First-principles data

molybdenum boride (MoB2) in P63/mmc, no. 194 by SevenNet-0 (machine-learned potential) -> volume 9.2 Å³ per atom [experimental value: MoB2 (P6/mmm): volume 8.27 Å³/atom (diffraction)]
Nb3TaAs2Sb2 in Cm, no. 8 by PBEsol -> volume 18.9 Å³ per atom
Al6N5P in P3m1, no. 156 by PBEsol -> volume 11.8 Å³ per atom
sodium copper fluoride (NaCuF2) in P4/mmm, no. 123 by PBE+D3(BJ) -> volume 11.9 Å³ per atom
ordered Mg0.5Zn0.5Se in P3m1, no. 156, uniaxially strained by -0.5% along [1-100] by MACE-MPA-0 (machine-learned potential) -> volume 25.5 Å³ per atom
Zn2Cd2S3Se in P3m1, no. 156, +3% isotropic strain within the (0001) plane by Stillinger-Weber (force field) -> volume 23.4 Å³ per atom
Gd-Ni-Sn compound Gd3NiSn2 in Pnma, no. 62 by PBE+U -> volume 26.4 Å³ per atom
Fe6CoNi in Amm2, +1% biaxial strain in the (001) plane by EAM (force field) -> volume 11.7 Å³ per atom
barium tantalum titanium oxide (Ba3TaTi2O9) in P4/mmm, no. 123, under an applied pressure of 6 GPa by SevenNet-0 (machine-learned potential) -> volume 13.1 Å³ per atom
hexagonal GeSb4Te7 in P-3m1 by LDA -> volume 29.9 Å³ per atom
CoZnTe2 in P3m1, -0.75% biaxial strain in the (11-20) plane by PBE -> volume 26.8 Å³ per atom
laurite (RuS2), relaxed from the pyrite structure by PBE+D3(BJ) -> volume 14.6 Å³ per atom [experimental value: volume 14.72 Å³/atom (diffraction)]
SiSn in Fm-3m by optB88-vdW -> volume 23.8 Å³ per atom
ordered Ga0.75Al0.25As in P3m1, no. 156, uniaxially strained by +2.4% along [0001] by LDA -> volume 22.6 Å³ per atom
lanthanum rhodium germanide (LaRh2Ge2) in I4/mmm, no. 139 by LDA -> volume 17.9 Å³ per atom
Pt-Al compound Pt2Al3 in P-3m1, no. 164, under an applied pressure of 16 GPa by PBE -> volume 15.0 Å³ per atom
tantalum niobium nitride (TaNb5N6) in Cm, no. 8 by PET-OMAD-S (machine-learned potential) -> volume 10.4 Å³ per atom
antifluorite Rb2Te by PBE -> volume 53.1 Å³ per atom
gallium aluminum arsenide (GaAl2As3) in Cm, no. 8, Cm configuration, 39% heteroatomic pairs by MACE-MPA-0 (machine-learned potential) -> volume 23.5 Å³ per atom
Ba3Ti2SnO9 in Cmmm, at 2.5 GPa by r²SCAN -> volume 13.0 Å³ per atom
ordered In0.5Al0.5N in P3m1, no. 156 by PBEsol -> volume 12.9 Å³ per atom
ordered InSb0.25As0.75 in P-43m, no. 215 by MACE-MPA-0 (machine-learned potential) -> volume 31.3 Å³ per atom
TiWSe2Te2 in P-6m2, no. 187 by rev-vdW-DF2 -> volume 23.4 Å³ per atom
NiPt3SiGe3 in Pm, no. 6 by PET-OMat-S (machine-learned potential) -> volume 15.7 Å³ per atom